Computed values

formula	symmetry	case	method	remark	result	lab value
palladium silicide	P31m, No. 157	Cd-for-Pd substitution (Cd_Pd) (11-fold site), sublattice concentration 1/18	GGA-PBEsol	-	density of states within about 0.4 eV of the Fermi energy 0.160 states/eV per atom	-
CuIr₂Nb	I4/mmm, No. 139	(100) facet, 5.9 Å slab	r²SCAN	-	surface energy γ 2.95 J/m²	-
Ba₂PI	R-3m, No. 166	(11-20) facet, 9.4 Å slab	r²SCAN	-	electron affinity χ 1.48 eV	-
Hg₈Cd₂S₅Se₅	Cm, No. 8	-	GGA-PBEsol	-	polycrystalline shear modulus in the Voigt-Reuss-Hill approximation 14.79 GPa; Hill-averaged Young's modulus 40.75 GPa; Hill-averaged Poisson ratio 0.378	-
GaIn₇S₈	Pm, No. 6	-	r²SCAN	-	b lattice parameter 7.840 Å; c 10.51 Å; lattice parameter β (conventional cell) 90.33 degrees	-
MgCd2Zn3Se6	P3m1	neutral Se vacancy (site 2 of 6), 36-atom cell	rMS-RPBEl	-	calculated largest eigenvalue gap in the neighborhood of the Fermi level 1.423 eV; calculated electronic gap between occupied and empty levels 1.423 eV	-
SnPt2S2Se4	C2/m	-	rVV10	without LO-TO splitting	ω_max(Γ) 274 cm⁻¹	-
Zn₄CdMgS₂Se₄	P1, No. 1	-	r2SCAN-L	doubtful: it includes the strain energy of another functional's geometry	ΔH_f -0.91 eV/atom	-
IrTiSi	Pnma, No. 62	Co-for-Ti substitution (Co_Ti), sublattice concentration 1/8	vdW-DF-C09	-	density of states within about 0.4 eV of the Fermi energy 0.670 states/eV per atom; spin polarization around the Fermi energy 0.91 %; net μ_spin per cell 0.736 μ_B; max. atomic spin moment m_s 0.661 μ_B	-
A15 Fe	Pm-3n	-	GGA-PBEsol	-	volume 10.9 A^3/atom	Fe (Im-3m): volume 11.78 Å³/atom (298 K, diffraction)
15R-silicon carbide	-	Cd-for-Si substitution (Cd_Si) (site 5 of 5), sublattice concentration 1/35	DD-RSH-CAM	-	net μ_spin per cell 2 μ_B	-
NiRh	I4₁/amd, No. 141	(100) facet, 3.6 Å slab	r²SCAN	-	density of states within about 0.2 eV of the Fermi energy 1.220 states/eV per atom; spin polarization around the Fermi energy -53.58 %; max. atomic spin moment m_s 1.056 μ_B	-
infinite-layer barium cuprate	-	F-for-O substitution (F_O), sublattice concentration 1/16	r²SCAN	doubtful	substitutional energy -2.07 eV	-
Au₅MgCa	I-4m2, No. 119	-	DFT-LDA	-	density of states within about 0.4 eV of the Fermi energy 0.339 states/eV per atom	-
wurtzite cadmium sulfide	-	Fe-for-Cd substitution (Fe_Cd), sublattice concentration 1/18	DFT-LDA	doubtful: the moment doesn't fit the electron count, so bands are partly filled on this k-mesh	net μ_spin per cell 4.198 μ_B; max. atomic spin moment m_s 3.360 μ_B	-
VMoS₃Se	P3m1, No. 156	W-for-vanadium substitution (W_V) (next to 6 S), sublattice concentration 1/6	rVV10	-	density of states within about 0.4 eV of the Fermi energy 0.294 states/eV per atom; spin polarization around the Fermi energy -12.99 %; max. atomic spin moment m_s 0.821 μ_B	-
NaK₂P	P6₃mc, No. 186	-	DFT-LDA	-	ΔH_f -0.28 eV/atom	-
Al₄Cu₂NiRh	C2, No. 5	Fe-for-Ni substitution (Fe_Ni), sublattice concentration 1/4	PET-OMat-S (machine-learned potential)	-	substitutional energy 0.53 eV	-
WTaN₂	Cmc2₁, No. 36	-	optB86b-vdW	-	density of states within about 0.4 eV of the Fermi energy 0.409 states/eV per atom	-
Pb4Sn3S5Se2	Cm	Sb substituting for Sn (site 1 of 3), 1 in 9	DFT-LDA	-	calculated electronic gap between occupied and empty levels 0.000 eV	-
Pt₇PdTe₁₂	Pm, No. 6	-	r²SCAN	-	calculated electronic band gap 0.00 eV	-
Bi₂SrO₄	C2/m, No. 12	Ba-for-Sr substitution (Ba_Sr), sublattice concentration 1/4	r2SCAN+D3(BJ)-ATM	-	substitutional energy 0.26 eV	-
MnMo₅Nb₆	Immm, No. 71	neutral H interstitial defect (Hᵢ), 24 atoms per supercell	BEEF-vdW	-	density of states within about 0.4 eV of the Fermi energy 0.655 states/eV per atom	-
MgZnTe2	I-42d	-	GGA-PBEsol	-	ΔH_f -0.60 eV/atom	-